CrRu3 (space group Pm-3m); r2SCAN meta-GGA (remark: doubtful: the cells may be in different spin or electronic states, so their differences needn't come from the stated change); a-axis lattice constant: 3.742 Å; calculated density: 11.26 g cm⁻³; nearest-neighbor distance averaged over all atoms: 2.646 Å; avg. distance from Ru to its 12 NNs: 2.646 Å
hexagonal close-packed Ru, -2% uniaxial strain along [1-100]; r2SCAN meta-GGA; a-axis lattice constant: 2.665 Å; c: 4.286 Å; calculated density: 12.58 g cm⁻³; nearest-neighbor distance averaged over all atoms: 2.638 Å; shortest bond length from Ru to its first coordination sphere: 2.638 Å; longest Ru bond length in the first coordination shell: 2.716 Å [measured: unstrained Ru (hcp, P63/mmc): a = 2.704, c = 4.282 Å (298 K), density = 12.1 g/cm³ (298 K)]
Pd3Si2 (space group R-3m), +1.2% biaxial strain in the (0001) plane; r2SCAN meta-GGA; a-axis lattice constant: 2.923 Å; c: 29.43 Å; calculated density: 8.587 g cm⁻³; nearest-neighbor distance averaged over all atoms: 2.469 Å; shortest bond length from Pd to its first coordination sphere: 2.440 Å; longest Pd bond length in the first coordination shell: 2.923 Å
Zr4CdGa (space group I422); r2SCAN meta-GGA; a-axis lattice constant: 6.968 Å; c: 5.292 Å; calculated density: 7.070 g cm⁻³; nearest-neighbor distance averaged over all atoms: 2.848 Å; avg. distance from Cd to its 2 NNs: 2.646 Å
LiTl2GaF6 (space group P-3m1); r2SCAN meta-GGA; a-axis lattice constant: 5.894 Å; c: 5.018 Å; calculated density: 6.594 g cm⁻³; nearest-neighbor distance averaged over all atoms: 2.120 Å
Ti6Nb2VZn3 (space group Cmmm); r2SCAN meta-GGA; a-axis lattice constant: 4.543 Å; unit-cell parameter b: 13.66 Å; c: 6.209 Å; calculated density: 6.207 g cm⁻³; nearest-neighbor distance averaged over all atoms: 2.720 Å; shortest bond length from V to its first coordination sphere: 2.699 Å
Sr2RuH6 (space group Fm-3m); DFT (PBEsol); a-axis lattice constant: 7.525 Å; calculated density: 4.402 g cm⁻³; nearest-neighbor distance averaged over all atoms: 1.926 Å [measured: a = 7.6 Å (fluorite-type metal lattice, X-ray powder diffraction), density = 4.25 g/cm³ (fluorite-type metal lattice)]
RaAlInTe4 (space group I222), +1.2% uniaxial strain along [100]; HSE06 hybrid DFT; a-axis lattice constant: 7.041 Å; unit-cell parameter b: 8.728 Å; c: 8.852 Å; calculated density: 5.362 g cm⁻³; nearest-neighbor distance averaged over all atoms: 2.818 Å; shortest bond length from Ra to its first coordination sphere: 3.706 Å
Al2BAs3 (space group P3m1), at 3 GPa; r2SCAN meta-GGA; a-axis lattice constant: 3.767 Å; c: 9.400 Å; calculated density: 4.162 g cm⁻³; nearest-neighbor distance averaged over all atoms: 2.248 Å; shortest bond length from Al to its first coordination sphere: 2.364 Å; longest Al bond length in the first coordination shell: 2.434 Å
LiSrCuF6 (space group P312); r2SCAN meta-GGA; a-axis lattice constant: 5.112 Å; c: 5.208 Å; calculated density: 3.834 g cm⁻³; nearest-neighbor distance averaged over all atoms: 1.962 Å; avg. distance from F to its 2 NNs: 1.947 Å
Sr2SiF8 (space group C2/m); HSE06 hybrid DFT; a-axis lattice constant: 9.712 Å; unit-cell parameter b: 7.406 Å; c: 4.659 Å; calculated density: 3.737 g cm⁻³; nearest-neighbor distance averaged over all atoms: 1.942 Å; interaxial angle β in the conventional cell: 109.6 degrees
Ba2BiSbO6 (space group R-3); HSE06 hybrid DFT; a-axis lattice constant: 6.066 Å; c: 14.70 Å; calculated density: 7.457 g cm⁻³; nearest-neighbor distance averaged over all atoms: 2.179 Å [measured: a = 6.059, c = 14.781 Å (diffraction)]
ZrTe2S6 (space group C2/m), -1% biaxial strain in the (001) plane; r2SCAN+D3(BJ); a-axis lattice constant: 11.94 Å; unit-cell parameter b: 3.710 Å; c: 10.65 Å; calculated density: 4.143 g cm⁻³; nearest-neighbor distance averaged over all atoms: 2.600 Å; shortest bond length from Zr to its first coordination sphere: 2.573 Å
ScInAl2N4 (space group P-4m2), at 5 GPa; r2SCAN meta-GGA; a-axis lattice constant: 3.251 Å; c: 9.276 Å; calculated density: 4.569 g cm⁻³; nearest-neighbor distance averaged over all atoms: 1.952 Å; shortest bond length from Sc to its first coordination sphere: 2.068 Å; longest Sc bond length in the first coordination shell: 2.068 Å
SrLa2SnO6 (space group R-3), -1.5% uniaxial strain along [11-20]; r2SCAN meta-GGA; a-axis lattice constant: 6.132 Å; c: 14.48 Å; calculated density: 6.198 g cm⁻³; nearest-neighbor distance averaged over all atoms: 2.165 Å; shortest bond length from Sr to its first coordination sphere: 2.437 Å; longest Sr bond length in the first coordination shell: 2.467 Å
InAlPAs (space group R3m); r2SCAN meta-GGA; a-axis lattice constant: 4.096 Å; c: 20.02 Å; calculated density: 4.243 g cm⁻³; nearest-neighbor distance averaged over all atoms: 2.433 Å; shortest bond length from In to its first coordination sphere: 2.532 Å; longest In bond length in the first coordination shell: 2.641 Å